With DFT-r2SCAN, we obtain for Mg-alloyed ZnO in the layered hexagonal phase (layers held flat, 50% Mg on cation sites, ordered in full columns along c) (fully relaxed Zn₂₄Mg₂₄O₄₈ supercell) (remark: not checked against measurements) a cell length a of 3.467 Å and a unit-cell parameter c of 4.281 Å. With DFT-PBEsol, we obtain for wurtzite-type ZnO with calcium substituted on 8.33% of the cation sites ((0001) film, -3% epitaxial strain, one Zn₄₄Ca₄O₄₈ SQS supercell) (remark: not checked against measurements) a cell length a of 3.174 Å and a unit-cell parameter c of 5.401 Å. With DFT-HSE06, we obtain for Lu- and Ta-codoped o-ZrO₂ (Pca2₁), Lu at 6.25% and Ta at 6.25% of the cation sublattice (fully relaxed Zr₂₈Lu₂Ta₂O₆₄ supercell, one special quasi-random structure) (remark: not checked against measurements) a cell length a of 5.269 Å, a b of 5.059 Å and a unit-cell parameter c of 5.086 Å. With DFT (LDA), we obtain for anatase TiO2 with 2 Ta for Ti and 2 N for O in 8 formula units (lowest arrangement found, stress-free, space group P2221, the ideal anatase cell's axes a ≤ b) (remark: not checked against measurements) an a-axis length of 3.785 Å, a lattice constant b of 3.785 Å, a c-axis length of 9.632 Å, a formula-unit volume of 34.50 Å³ and a largest absolute difference between a cell angle and 90° of 0.1 °. Calculations on EuGe2-type CaSi2 in P-3m1 with DFT-r2SCAN yield a cell length a of 3.883 Å and a c-axis length of 4.919 Å. As measured, it has a = 3.85, c = 5.2 Å (diffraction). Calculations on Sr/Si co-substituted wurtzite AlN with cation-site fractions of 12.5% Sr and 12.5% Si (fully relaxed Al₃₆Sr₆Si₆N₄₈ supercell, one special quasi-random structure) with DFT (LDA) (remark: not checked against measurements) yield a cell length a of 3.168 Å and a unit-cell parameter c of 5.072 Å. With DFT-HSE06, we obtain for wurtzite-type GaN with gadolinium substituted on 33.3% of the cation sites (fully relaxed Ga₃₂Gd₁₆N₄₈ supercell, one special quasi-random structure) (remark: not checked against measurements) a cell length a of 3.416 Å and a unit-cell parameter c of 5.362 Å. Calculations on Ga-doped polar orthorhombic ZrO₂ (Pca2₁) with Ga on 6.25% of cation sites and charge-compensating vacancies on 1.56% of O sites (fully relaxed Zr₃₀Ga₂O₆₃ supercell, one special quasi-random structure) with DFT-r2SCAN (remark: not checked against measurements) yield a cell length a of 5.281 Å, a b of 5.062 Å and a unit-cell parameter c of 5.091 Å. Calculations on the anatase polymorph of TiO₂ with 1 Al and 1 P incorporated substitutionally at Ti sites for every 16 formula units (space group P1, fully optimized lattice, most stable atomic arrangement found, axes referred to ideal anatase with a ≤ b) with DFT-PBEsol (remark: not checked against measurements) yield an a-axis length of 3.714 Å, a lattice constant b of 3.790 Å, a c-axis length of 9.647 Å, a formula-unit volume of 33.95 Å³ and a largest absolute difference between a cell angle and 90° of 0.3 °. Calculations on rs-AlN with 33.3 cation% In (fully relaxed Al₃₂In₁₆N₄₈ supercell, one special quasi-random structure) with DFT-PBEsol (remark: not checked against measurements) yield a cell length a of 4.288 Å. With r²SCAN+rVV10, we obtain for polar orthorhombic (Pca21) Hf0.5Zr0.5O2 with Y on 12.5% of the cation sites, Ce on 6.25% of the cation sites and compensating vacancies on 3.12% of the O sites (stress-free, one quasi-random Hf13Zr13Y4Ce2O62 cell) (remark: the polar phase is strongly distorted; a more distorted form of the stress-free polar phase is lower) a cell length a of 5.239 Å, a b of 5.126 Å and a unit-cell parameter c of 5.140 Å. Calculations on BaSnO₃ perovskite ((001) film at +3% biaxial strain, space group Fmmm, pseudocubic axes a ≤ b) with DFT-PBEsol (remark: not checked against measurements; its symmetry isn't settled) yield an a-axis length of 4.246 Å, a lattice constant b of 4.246 Å, a c-axis length of 4.044 Å, a formula-unit volume of 72.92 Å³ and an average bond angle at the anions bridging octahedra of 172.1 °. Calculations on Lu-doped layered hexagonal GaN (8.33% of cation sites, layers held flat) (wz (0001) in-plane lattice, ε_∥ = +2%, 1 SQS, Ga₄₄Lu₄N₄₈) with DFT (LDA) (remark: not checked against measurements) yield a cell length a of 3.259 Å and a unit-cell parameter c of 4.815 Å. Calculations on polar orthorhombic (Pca21) Hf0.5Zr0.5O2 ((101) film at +2% biaxial strain, one quasi-random Hf16Zr16O64 cell) with r²SCAN+rVV10 (remark: not checked against measurements) yield a cell length a of 5.260 Å, a b of 5.141 Å and a unit-cell parameter c of 5.072 Å. With r²SCAN+rVV10, we obtain for zb-Al₀.₇₅Sc₀.₂₅N:In with In on 16.7% of cation sites (fully relaxed Al₂₈Sc₁₂In₈N₄₈ supercell, one special quasi-random structure) (remark: not checked against measurements) a cell length a of 4.588 Å. With DFT-PBEsol, we obtain for rutile TiO₂ with 2 Al_Ti and 1 V_O per 16-f.u. cell (lowest arrangement found, (100) film at -2% biaxial strain, space group Cm, the ideal rutile cell's axes) (remark: not checked against measurements; the rutile cell can't hold a distortion that may lower it) an a-axis length of 4.691 Å, a lattice constant b of 4.488 Å, a c-axis length of 2.874 Å, a formula-unit volume of 30.25 Å³ and a largest absolute difference between a cell angle and 90° of 1.2 °.